DFT-PBE run on CaSrTi2O6 (No. 25), -1% biaxial strain parallel to (001) finished: computed direct gap Eg,dir = 2.604 eV
DFT (r2SCAN) run on InGaAlSb3 (No. 1), atomic ordering with Cm symmetry finished: computed energy band gap = 0.47 eV
rev-vdW-DF2 run on ZnFeSe2 (No. 115), -2% uniaxial deformation along [001] finished: a-axis length = 3.984 Å, cell length c = 5.268 Å, ρ = 5.545 g/cm3, avg. NN distance rNN = 2.480 Å, shortest bond length from Se to its first coordination sphere = 2.480 Å, distance from Se to its farthest first-shell neighbor = 2.480 Å
DFT-PBEsol run on SnGeTi2O8 (Pmmm), +1.6% uniaxial strain along [001] finished: CBM effective mass = 0.51 m_e
DFT-PBEsol run on TbCo2Ni3 (No. 65), -1% biaxial strain parallel to (100) finished: a-axis length = 4.736 Å, length of lattice vector b = 8.359 Å, cell length c = 3.881 Å, ρ = 9.791 g/cm3, avg. NN distance rNN = 2.439 Å, shortest bond length from Tb to its first coordination sphere = 2.755 Å
DFT (r2SCAN) run on ZrWC2 (No. 25), -3% uniaxial deformation along [001] finished: volume = 11.7 Å³/atom
PBEsol+D3(BJ) run on GaTe (gallium telluride), isolated sheet, uniaxial strain εyy = +3%, y in-plane and ⊥ shortest lattice vector finished: EA = 3.71 eV
hybrid DFT (HSE06) run on SiCO4 (No. 20) finished: computed direct gap Eg,dir = 8.544 eV
DFT (r2SCAN) run on VGeSi (Fdd2), -0.75% uniaxial strain along [100] finished: mean density of states in a window of roughly ±0.2 eV centred on EF = 0.498 states/eV per atom, E_strained − E_unstrained = 0.768 meV atom⁻¹, stress along the uniaxial loading direction (positive for tension) = -2.402 GPa
HSE06@PBE run on SiGeO4 (No. 4) finished: computed energy band gap = 6.20 eV
DFT-PBE run on SrTiO3 (strontium titanate) (No. 38) finished: structural energy difference relative to the Pm-3m form = -1.35 meV atom⁻¹
PET-MAD-S 1.6 (machine-learned potential) run on rock-salt CaTe (Fm-3m), -2% uniaxial strain along [001] (remark: without LO-TO splitting) finished: top zone-centre optical mode = 182 cm-1
PET-OMat-S (machine-learned potential) run on Nb3MoO8 (No. 65) (remark: without LO-TO splitting) finished: top zone-centre optical mode = 644 cm-1
DFT-PBE run on TlIn3SbBi3 (Amm2), +3% biaxial strain in the (001) plane finished: distance from Sb to its farthest first-shell neighbor = 3.867 Å, relative change in the (001) interplanar spacing = -4.271 %
HSE06@PBE run on GeSn5N8 (No. 216) finished: computed direct gap Eg,dir = 1.457 eV
vdW-DF2 run on SiO2 (Pna21), -3% biaxial strain in the (001) plane finished: E_strained − E_unstrained = 5.944 meV atom⁻¹, avg. in-plane stress (+ = tension) = -2.337 GPa
DFT-PBEsol run on LaHo3N4 (No. 221) finished: E_f = -1.54 eV/atom
DFT (r2SCAN) run on SnHg3Hf4O12 (Im-3) (remark: doubtful: it includes the strain energy of another functional's geometry) finished: E_f = -2.51 eV/atom
CHGNet 0.3.0 (machine-learned potential) run on β-dimolybdenum nitride, +2% uniaxial deformation along [001] finished: E_strained − E_unstrained = 0.748 meV atom⁻¹, stress along the uniaxial loading direction (positive for tension) = 0.531 GPa
DFT-PBE run on TaNbP2 (No. 8) finished: volume = 16.0 Å³/atom
GFN1-xTB (tight binding) run on TiS2 (P-3m1) (remark: doubtful: it relaxed to a cell whose proportions differ from the given one's by over 8%) finished: volume = 17.3 Å³/atom [experimental value: volume = 19.14 Å³/atom (diffraction)]
DFT-PBE run on SnGe3 (No. 115), atomic ordering with P-4m2 symmetry finished: a-axis length = 4.229 Å, cell length c = 6.014 Å, ρ = 5.195 g/cm3, avg. NN distance rNN = 2.566 Å
DFT-PBE run on Al3PAs2 (P3m1) finished: static k value = 11.2
DFT-PBEsol run on GaAlN2 (P3m1) finished: CBM effective mass = 0.23 m_e